Computed values

We ran HSE06 on hexagonal MoP and found that its volume is 14 Å³/atom. In experiments on it, the volume is 14.35 Å³/atom (diffraction). When LaYZn2In2 [P-3m1] is calculated with PET-OMAD-S (machine-learned potential), the volume is 23 Å³/atom. We ran LDA on Mg2SSe [R-3m, no. 166] and found that its volume is 18 Å³/atom. When TiV4W [F-43m, no. 216] (+2% biaxial strain parallel to (001)) is calculated with HSE06, the volume is 14 Å³/atom. We ran PET-OMAD-S (machine-learned potential) on double perovskite Sr2AlTaO6 [Fm-3m, no. 225] and found that its volume is 12 Å³/atom. When Rb2Cd2SnTe4 [C2/m, no. 12] is calculated with PET-MAD-S 1.6 (machine-learned potential), the volume is 37 Å³/atom. When PdIn2 [I4/mcm, no. 140] is calculated with HSE06, the volume is 21 Å³/atom. When Be3As2 [P63/mmc, no. 194] is calculated with PBEsol, the volume is 15 Å³/atom. When BaCoNiP2 [I-4m2, no. 119] is calculated with SevenNet-0 (machine-learned potential), the volume is 18 Å³/atom. When Y3AlN4 [R3m, no. 160] is calculated with SevenNet-0 (machine-learned potential), the volume is 17 Å³/atom. We ran HSE06 on YMoO3 [Pnma] (+1.2% uniaxial strain along [001]) (remark: not the ground state) and found that its volume is 12 Å³/atom. We ran r²SCAN+rVV10+SOC on Ba3SeTe2 [Immm, no. 71] and found that its volume is 41 Å³/atom.